First-principles data

Crystal & Space group & System & Theory & Remark & Mean atomic volume [Å³ per atom] & experimental value \\
\hline
rhombohedral TlIn₄I₅ & No. 166 & - & WC & - & 39.3 & - \\
orthorhombic Lu₃AlO₆ & No. 36 & - & PET-OMAD-S (machine-learned potential) & - & 12.4 & - \\
tetragonal Cs₂FeBrF₆ & No. 139 & ferromagnetic (001) sheets with alternating magnetization & r²SCAN & doubtful: the cells may differ in a second way, such as a distortion that only some of them made, so their differences needn't come from the stated change & 19.9 & - \\
rhombohedral CdZn₄Se₄Te & No. 160 & +1% (0001) biaxial strain & BEEF-vdW & - & 26.8 & - \\
Ti₂AlC MAX phase & - & +1.5% (10-10) biaxial strain & HSE03 & - & 14.1 & - \\
hexagonal Sc₃GeN₂ & No. 194 & - & GGA-PBEsol & - & 13.7 & - \\
tetragonal Rh₂ZnCoBi₈ & No. 139 & - & HSE & - & 24.9 & - \\
cubic Si & No. 221 & +1.5% (001) biaxial strain & AM05 & doubtful: the k-mesh, or the interpolation on it, may be too coarse & 16.2 & unstrained Si (Fd-3m): volume 20.02 Å³/atom (298 K, diffraction) \\
trigonal Sr₂In₆Ga & No. 164 & - & DFT-LDA & - & 25.6 & - \\
HfNbS4 & P-3m1 & - & rVV10 & - & 21.3 & - \\
rhombohedral LuGaF₆ & No. 148 & - & SevenNet-l3i5 (machine-learned potential) & - & 15.8 & - \\
tetragonal Hg₅Cu₃ & No. 123 & - & HSEsol & doubtful: it relaxed to a cell whose proportions differ from the given one's by over 8% & 17.2 & - \\